First-principles data

When FrEuZnTe3 [Cmcm] is calculated with r²SCAN+rVV10, the cell volume per atom is 38 Å^3/atom. Measurements on As2 Ba1 Ga2 (P21/c) find a volume of 25.62 Å³/atom (200 K, diffraction). When As2 Ba1 Ga2 [P2/m, #10] is calculated with r²SCAN+rVV10, the cell volume per atom is 26 Å^3/atom. When Bi1 In1 Na2 Te4 [P2/m, #10] is calculated with r²SCAN+rVV10, the cell volume per atom is 31 Å^3/atom. We ran r²SCAN+rVV10 on Rb3TlNp3S8 [R-3m] and found that its cell volume per atom is 30 Å^3/atom. When Au2 In3 Sr1 [C2/m, #12] is calculated with r²SCAN, the cell volume per atom is 25 Å^3/atom. When Li4 Mn1 Nb2 O12 W1 [P1, #1] is calculated with r²SCAN+U, the cell volume per atom is 10 Å^3/atom. When Ba2Sr2Bi2Se [I4/mmm] is calculated with r²SCAN+rVV10, the cell volume per atom is 42 Å^3/atom. When Ce1 Hf3 N4 [R-3m, #166] is calculated with r²SCAN, the cell volume per atom is 13 Å^3/atom. When monoclinic potassium hexabromostannate(IV) is calculated with r²SCAN+rVV10, the cell volume per atom is 32 Å^3/atom. When Ag2 Ca1 F6 Ni1 [Pmmn, #59] is calculated with r²SCAN+U, the cell volume per atom is 15 Å^3/atom. We ran r²SCAN on Co4ZnGe2 [R-3m] and found that its cell volume per atom is 12 Å^3/atom. When Cu2 Fe1 O6 Sb1 [P1, #1] is calculated with r²SCAN+U, the cell volume per atom is 11 Å^3/atom. When Li4 O6 Pd1 Sn1 [C2, #5] is calculated with r²SCAN, the cell volume per atom is 9 Å^3/atom. When SrPd4SnP2 [P4/mmm] is calculated with r²SCAN, the cell volume per atom is 18 Å^3/atom. We ran r²SCAN on CrMnRuSn [F-43m] and found that its cell volume per atom is 15 Å^3/atom. When Hf1 Sb4 Sc3 [Cmmm, #65] is calculated with r²SCAN+rVV10, the cell volume per atom is 25 Å^3/atom. When Au6 Ca1 Si2 [P4/mmm, #123] is calculated with r²SCAN, the cell volume per atom is 18 Å^3/atom. When LaTh3N4 [Cmmm] is calculated with r²SCAN, the cell volume per atom is 18 Å^3/atom. When As1 Cu1 Se1 (Pbcn) is measured, the volume is 21.29 Å³/atom (diffraction). When As1 Cu1 Se1 [P-3m1, #164] is calculated with r²SCAN, the cell volume per atom is 21 Å^3/atom. We ran r²SCAN+U on CuMg30NiO32 [P4/mmm] and found that its cell volume per atom is 9 Å^3/atom. When As2 O8 Pu1 Rb1 [P-1, #2] is calculated with r²SCAN, the cell volume per atom is 18 Å^3/atom. We ran r²SCAN+rVV10 on O1 Se2 Tl6 [C2/m, #12] and found that its cell volume per atom is 28 Å^3/atom. We ran r²SCAN+rVV10 on Hf2 Np1 Se6 [C2/m, #12] and found that its cell volume per atom is 27 Å^3/atom. As measured, MnSnO3 (R-3) has a volume of 12.02 Å³/atom (diffraction). When ilmenite-type manganese metastannate [R-3, #148] is calculated with r²SCAN+U, the cell volume per atom is 12 Å^3/atom.